Calculated properties

- ZrSiO4 (I4_1/amd): DFT-r2SCAN thermal expansion coefficient along the a axis at 300 K 2.2 ×10⁻⁶ K⁻¹, αb (300 K) 2.2 ×10⁻⁶ K⁻¹, c-axis CTE at 300 K 4.2 ×10⁻⁶ K⁻¹ [experiment: linear thermal expansion coefficient = 3.7 10⁻⁶/K (single crystal, in the basal plane, average coefficient), linear thermal expansion coefficient = 5.4 10⁻⁶/K (along c, 293 to 793 K, quoted from Bayer)]
- HgBeSe2 (I-42d): DFT-r2SCAN thermal expansion coefficient along the a axis at 300 K 10.0 ×10⁻⁶ K⁻¹, αb (300 K) 10.0 ×10⁻⁶ K⁻¹, c-axis CTE at 300 K 6.3 ×10⁻⁶ K⁻¹
- Y2(CN2)3 (C2/m): DFT-r2SCAN thermal expansion coefficient along the a axis at 300 K 15.3 ×10⁻⁶ K⁻¹, αb (300 K) 11.8 ×10⁻⁶ K⁻¹, c-axis CTE at 300 K -0.5 ×10⁻⁶ K⁻¹
- Sr2MnGe2O7 melilite: r2SCAN+U thermal expansion coefficient along the a axis at 300 K 10.4 ×10⁻⁶ K⁻¹, αb (300 K) 10.4 ×10⁻⁶ K⁻¹, c-axis CTE at 300 K 16.9 ×10⁻⁶ K⁻¹
- YAu2Si2 (I4/mmm): DFT-r2SCAN thermal expansion coefficient along the a axis at 300 K 18.5 ×10⁻⁶ K⁻¹, αb (300 K) 18.5 ×10⁻⁶ K⁻¹, c-axis CTE at 300 K 6.5 ×10⁻⁶ K⁻¹
- FeCoP (Pnma): DFT-r2SCAN thermal expansion coefficient along the a axis at 300 K 30.0 ×10⁻⁶ K⁻¹, αb (300 K) 5.2 ×10⁻⁶ K⁻¹, c-axis CTE at 300 K 8.7 ×10⁻⁶ K⁻¹
- FeB-type HfSi: DFT-r2SCAN thermal expansion coefficient along the a axis at 300 K 8.3 ×10⁻⁶ K⁻¹, αb (300 K) 7.7 ×10⁻⁶ K⁻¹, c-axis CTE at 300 K 6.3 ×10⁻⁶ K⁻¹
- chalcopyrite ZnGeP2 (I-42d): DFT-r2SCAN thermal expansion coefficient along the a axis at 300 K 7.1 ×10⁻⁶ K⁻¹, αb (300 K) 7.1 ×10⁻⁶ K⁻¹, c-axis CTE at 300 K 4.9 ×10⁻⁶ K⁻¹ [experiment: linear thermal expansion coefficient = 5 10⁻⁶/K (tetragonal, single crystal, along c)]
- orthorhombic Mo2C: DFT-r2SCAN thermal expansion coefficient along the a axis at 300 K 8.0 ×10⁻⁶ K⁻¹, αb (300 K) 2.9 ×10⁻⁶ K⁻¹, c-axis CTE at 300 K 4.6 ×10⁻⁶ K⁻¹ [experiment: linear thermal expansion coefficient = 7.8 10⁻⁶/K (β, orthorhombic)]
- Zr3GeO8 (I-42m): DFT-r2SCAN thermal expansion coefficient along the a axis at 300 K 5.1 ×10⁻⁶ K⁻¹, αb (300 K) 5.1 ×10⁻⁶ K⁻¹, c-axis CTE at 300 K 8.8 ×10⁻⁶ K⁻¹
- LaAuSb (P6_3/mmc): r2SCAN+rVV10 thermal expansion coefficient along the a axis at 300 K 10.7 ×10⁻⁶ K⁻¹, αb (300 K) 10.7 ×10⁻⁶ K⁻¹, c-axis CTE at 300 K 17.0 ×10⁻⁶ K⁻¹
- NiPt3Si4 (P2_1/m): DFT-r2SCAN thermal expansion coefficient along the a axis at 300 K 10.0 ×10⁻⁶ K⁻¹, αb (300 K) 4.2 ×10⁻⁶ K⁻¹, c-axis CTE at 300 K 14.3 ×10⁻⁶ K⁻¹
- InAlP2 (P-4m2): DFT-r2SCAN thermal expansion coefficient along the a axis at 300 K 4.0 ×10⁻⁶ K⁻¹, αb (300 K) 4.0 ×10⁻⁶ K⁻¹, c-axis CTE at 300 K 4.7 ×10⁻⁶ K⁻¹
- Ca3TeO6 (P21/c): DFT-r2SCAN thermal expansion coefficient along the a axis at 300 K 12.9 ×10⁻⁶ K⁻¹, αb (300 K) 3.8 ×10⁻⁶ K⁻¹, c-axis CTE at 300 K 12.5 ×10⁻⁶ K⁻¹
- Fe5SiB2 (I4/mcm): DFT-r2SCAN thermal expansion coefficient along the a axis at 300 K 8.9 ×10⁻⁶ K⁻¹, αb (300 K) 8.9 ×10⁻⁶ K⁻¹, c-axis CTE at 300 K 6.1 ×10⁻⁶ K⁻¹
- RuSi4P4 (P1): DFT-r2SCAN thermal expansion coefficient along the a axis at 300 K 4.5 ×10⁻⁶ K⁻¹, αb (300 K) 5.3 ×10⁻⁶ K⁻¹, c-axis CTE at 300 K 4.7 ×10⁻⁶ K⁻¹
- BaCu2S2 (Pnma): DFT-r2SCAN thermal expansion coefficient along the a axis at 300 K 16.7 ×10⁻⁶ K⁻¹, αb (300 K) 26.0 ×10⁻⁶ K⁻¹, c-axis CTE at 300 K 25.0 ×10⁻⁶ K⁻¹
- CdI2-type RhTe2: r2SCAN+rVV10 thermal expansion coefficient along the a axis at 300 K 7.4 ×10⁻⁶ K⁻¹, αb (300 K) 7.4 ×10⁻⁶ K⁻¹, c-axis CTE at 300 K 24.0 ×10⁻⁶ K⁻¹
- LaRhGe2 (Cmcm): DFT-r2SCAN thermal expansion coefficient along the a axis at 300 K 13.2 ×10⁻⁶ K⁻¹, αb (300 K) 6.2 ×10⁻⁶ K⁻¹, c-axis CTE at 300 K 10.7 ×10⁻⁶ K⁻¹
- wurtzite InAs (P63mc): r2SCAN+rVV10 thermal expansion coefficient along the a axis at 300 K 4.8 ×10⁻⁶ K⁻¹, αb (300 K) 4.8 ×10⁻⁶ K⁻¹, c-axis CTE at 300 K 5.2 ×10⁻⁶ K⁻¹ [experiment: InAs (F-43m): linear thermal expansion coefficient = 4.68 10⁻⁶/K, linear thermal expansion coefficient = 5.2 10⁻⁶/K (single crystal, recommended mean value)]
- GeTe2 (I-42d): r2SCAN+rVV10 thermal expansion coefficient along the a axis at 300 K 8.3 ×10⁻⁶ K⁻¹, αb (300 K) 8.3 ×10⁻⁶ K⁻¹, c-axis CTE at 300 K 12.7 ×10⁻⁶ K⁻¹
- Al5C3N (P6_3/mmc): DFT-r2SCAN thermal expansion coefficient along the a axis at 300 K 2.7 ×10⁻⁶ K⁻¹, αb (300 K) 2.7 ×10⁻⁶ K⁻¹, c-axis CTE at 300 K 14.0 ×10⁻⁶ K⁻¹
- Ba3ZnSb2O9 (P6_3/mmc): DFT-r2SCAN thermal expansion coefficient along the a axis at 300 K 14.9 ×10⁻⁶ K⁻¹, αb (300 K) 14.9 ×10⁻⁶ K⁻¹, c-axis CTE at 300 K 9.0 ×10⁻⁶ K⁻¹
- Ir3Si (I4/mcm): DFT-r2SCAN thermal expansion coefficient along the a axis at 300 K 8.3 ×10⁻⁶ K⁻¹, αb (300 K) 8.3 ×10⁻⁶ K⁻¹, c-axis CTE at 300 K 5.4 ×10⁻⁶ K⁻¹
- BaV4O9 (P2/c): r2SCAN+U thermal expansion coefficient along the a axis at 300 K 21.0 ×10⁻⁶ K⁻¹, αb (300 K) 7.8 ×10⁻⁶ K⁻¹, c-axis CTE at 300 K 5.8 ×10⁻⁶ K⁻¹
- SrAg2Ge2 (I4/mmm): DFT-r2SCAN thermal expansion coefficient along the a axis at 300 K 23.0 ×10⁻⁶ K⁻¹, αb (300 K) 23.0 ×10⁻⁶ K⁻¹, c-axis CTE at 300 K 9.1 ×10⁻⁶ K⁻¹
- tetradymite-type Sb2Te2Se: r2SCAN+rVV10 thermal expansion coefficient along the a axis at 300 K 16.0 ×10⁻⁶ K⁻¹, αb (300 K) 16.0 ×10⁻⁶ K⁻¹, c-axis CTE at 300 K 14.6 ×10⁻⁶ K⁻¹
- InGaO3 (R-3): DFT-r2SCAN thermal expansion coefficient along the a axis at 300 K 6.3 ×10⁻⁶ K⁻¹, αb (300 K) 6.3 ×10⁻⁶ K⁻¹, c-axis CTE at 300 K 7.9 ×10⁻⁶ K⁻¹
- stannite Cu2ZnSnS4: DFT-r2SCAN thermal expansion coefficient along the a axis at 300 K 8.7 ×10⁻⁶ K⁻¹, αb (300 K) 8.7 ×10⁻⁶ K⁻¹, c-axis CTE at 300 K 11.6 ×10⁻⁶ K⁻¹
- RbCuO (I4/mmm): DFT-r2SCAN thermal expansion coefficient along the a axis at 300 K 16.5 ×10⁻⁶ K⁻¹, αb (300 K) 16.5 ×10⁻⁶ K⁻¹, c-axis CTE at 300 K 26.0 ×10⁻⁶ K⁻¹
- Ba2Nb5O9 (P4/mmm): DFT-r2SCAN thermal expansion coefficient along the a axis at 300 K 7.1 ×10⁻⁶ K⁻¹, αb (300 K) 7.1 ×10⁻⁶ K⁻¹, c-axis CTE at 300 K 7.3 ×10⁻⁶ K⁻¹
- Ti5CuSb2 (I4/mcm): DFT-r2SCAN thermal expansion coefficient along the a axis at 300 K 11.3 ×10⁻⁶ K⁻¹, αb (300 K) 11.3 ×10⁻⁶ K⁻¹, c-axis CTE at 300 K 12.3 ×10⁻⁶ K⁻¹